Computed values

## CuGaSSe (#156)
PBE+D3(BJ)-ATM results
average volume per atom: 21.3 Å³ per atom

## AlInSb2 (#160)
PET-OMat-S+D3(BJ) (machine-learned potential) results
formation energy: -0.03 eV per atom

## CsMnNaO3 (#63)
PBE+U results
formation energy: -1.81 eV per atom

## Co9Mo (#187), +1.6% biaxial strain in the (0001) plane
SevenNet-0 (machine-learned potential) results
elastic strain energy: 7.921 meV/atom
average in-plane stress (tensile positive): 6.610 GPa

## Pd3P (Pnma)
AM05 results
calculated band gap Eg: 0.00 eV
expt.: band gap = 0 eV (Fe3C type, oP16, a metal, no gap)

## AlCo2Cu2In (#187)
DFT (PBEsol) results
remark: doubtful: it includes the strain energy of another functional's geometry
formation energy: 0.06 eV per atom

## Heusler LiAg2Sn (Fm-3m)
PBEsol+SOC results
electronic density of states near the Fermi level (within about 0.2 eV): 0.233 states/eV per atom
avg. Fermi velocity vF: 11.93 10⁵ m/s

## BiPb3Rb2 (#166)
DFT (r2SCAN) results
formation energy: -0.31 eV per atom

## GaNi2Al (Fm-3m)
DFT-LDA results
electronic density of states near the Fermi level (within about 0.2 eV): 0.402 states/eV per atom
avg. Fermi velocity vF: 7.447 10⁵ m/s

## H2O3Te (#1)
PBEsol+D3 results
electron effective mass m*: 0.84 m0

## NbSiO4 (I41md)
MACE-MPA-0 (machine-learned potential) results
average volume per atom: 10.2 Å³ per atom

## anatase-type SnO2 (I41/amd)
DFT (PBE) results
lowest zone-center optical phonon frequency (negative if imaginary): 139.8 cm⁻¹
mean electronic dielectric constant ε∞: 4.301
long-wavelength index of refraction (isotropic average): 2.074
expt.: SnO2 (rutile, P42/mnm): electronic permittivity = 4 (directional average), refractive index = 2.006

## LaScSi2O7 (C2), on the lattice of YScSi2O7
PW91 results
calculated band gap Eg: 4.98 eV

## rock-salt CaTe (Fm-3m)
PET-OMat-S (machine-learned potential) results
average volume per atom: 32.8 Å³ per atom
expt.: volume = 31.93 Å³/atom (diffraction)

## tetragonal SrZrO3 (I4/mcm)
SevenNet-0 (machine-learned potential) results
average volume per atom: 14.4 Å³ per atom
expt.: SrZrO3 (Pnma): volume = 13.79 Å³/atom (diffraction)

## O4SiSn (#65)
r²SCAN+D3(BJ) results
calculated band gap Eg: 2.58 eV